Within PBEsol, IrMn3N (No. 221) (remark: not the ground state; doubtful) is found to have a volume of 10 Å³ per atom. In experiments on it, the volume is 11.98 Å³/atom (diffraction).

Cu3Au2Ca2 (No. 12) was studied in BEEF-vdW, where its density of states within about 0.2 eV of the Fermi level equals 0.317 states/eV per atom.

Within r2SCAN, La2CaBa3N4 (No. 6) (at 1.5 GPa) is found to have a volume of 25 Å³ per atom.

IrMnP (No. 189) was studied in SevenNet-l3i5 (machine-learned potential), where its energy of formation equals -0.4 eV per atom.

Within PBEsol, ZnRuTi4 (No. 123) is found to have an energy of formation of -0.3 eV per atom.

SnZn2Rh4Fe (No. 123) was studied in HSE06 (remark: doubtful: it includes the strain energy of another functional's geometry), where its energy of formation equals -0.7 eV per atom.

Within PBEsol, Ba2FeTaO6 (barium iron tantalate) (No. 123) (P4/mmm order with 67% unlike pairs) (remark: not the ground state) is found to have a calculated band gap of 0.0 eV.

CO2 (carbon dioxide) (No. 205) was studied in rVV10, where its shear modulus (Hill average) equals 4.81 GPa, its Young's modulus (Hill average) equals 12.61 GPa, its energy relative to the Cmce structure equals -7.75 meV/atom and its Poisson's ratio (Hill average) equals 0.312. Measurements on it find a Young's modulus of 13.12 GPa (solid, 80 K) and a Poisson's ratio of 0.26 (80 K).

Na5PO4Te (P4/nmm) was studied in r²SCAN+D4 (remark: doubtful), where its hole mass (harmonic mean over directions) equals 1.688 m_e.

MgRaAsH (No. 156) was studied in SCAN+rVV10, where its energy of formation equals -0.9 eV per atom.

In3GaP3As (Cm) (on the lattice of In3GaP3Sb) was studied in r2SCAN, where its median energy of the optical transitions equals 3.915 eV.

Pb7Bi3O2 (I4/mmm) was studied in PBEsol, where its elastic constant C11 equals 89.89 GPa, its elastic constant C12 equals 30.96 GPa, its elastic constant C13 equals 34.31 GPa, its elastic constant C33 equals 95.36 GPa and its elastic constant C44 equals -4.12 GPa.

CdBAsO5 (No. 152) (on the lattice of CaBAsO5) was studied in HSE06, where its mean distance to the nearest neighbour equals 1.650 Å and its mean distance from the Cd site to its 10 nearest neighbours equals 2.646 Å.

Au2Ag5 (No. 139) was studied in PBEsol, where its elastic constant C33 equals 159.8 GPa, its elastic constant C44 equals 53.55 GPa, its Poisson's ratio (Hill average) equals 0.379, its longitudinal speed of sound in a polycrystal equals 3.694 km/s, its transverse speed of sound in a polycrystal equals 1.629 km/s and its elastic Debye temperature equals 214.0 K.

AlLiRb2H6 (No. 225) was studied in r2SCAN, where its mean electron mass equals 0.46 electron masses.

Within WC, CuMn2O4 (Fd-3m) (spins tetrahedral) is found to have a calculated band gap of 0.0 eV.

Within MS-PBEl, Pd12TiZr3 (No. 164) is found to have a density of states within about 0.4 eV of the Fermi level of 0.231 states/eV per atom.

Cd3Mn2Zr (No. 123) was studied in PBEsol+DMFT, where its calculated band gap equals 0.0 eV.

Within PBEsol, GaIr2Fe4Ge (No. 115) is found to have a volume of 12 Å³ per atom.

Within PET-OMat-S (machine-learned potential), AgCd2AlSe4 (P1) is found to have a volume of 28 Å³ per atom.

Within MACE-MPA-0 (machine-learned potential), Pd2PtFe2Mn (No. 99) is found to have a volume of 14 Å³ per atom.

HgAuCsS2 (No. 67) was studied in r2SCAN, where its mean electron mass equals 0.45 electron masses.

Within r2SCAN, Li2BaSiSe4 (I-42m) is found to have a volume of 25 Å³ per atom.

Zn2HgBeS3Se (No. 8) was studied in HSE06, where its volume equals 21 Å³ per atom.

Within HSE06, MnS2 (manganese disulfide) (No. 186) (spins up-down-up-down) is found to have a net moment of 0.0 μB per atom.

Within PBEsol, Zn2Pb2SeTe3 (No. 156) is found to have a volume of 34 Å³ per atom.

La4PdPt3Si4 (C2) (-1% biaxial strain in the (001) plane) was studied in r2SCAN, where its volume equals 22 Å³ per atom.

MnLa2O4 (No. 139) was studied in r2SCAN, where its density of states within about 0.2 eV of the Fermi level equals 0.121 states/eV per atom, its spin polarisation near the Fermi level equals 27.07 % and its largest spin moment on one atom equals 4.186 μB.

Within LAK, SnAg8 (No. 139) (remark: doubtful: it includes the strain energy of another functional's geometry) is found to have an energy of formation of 0.1 eV per atom.

MnMg4Se4Te (No. 82) was studied in PET-OMat-S (machine-learned potential), where its energy of formation equals -1.0 eV per atom.

Within SevenNet-l3i5 (machine-learned potential), Co7Mn (No. 225) (+0.5% biaxial strain in the (110) plane) is found to have an energy relative to the unstrained cell of 0.555 meV/atom and a mean in-plane stress, positive in tension of 1.679 GPa.

Cs6GaBAs4 (C2) was studied in r2SCAN (remark: doubtful), where its hole mass (harmonic mean over directions) equals 2.018 m_e.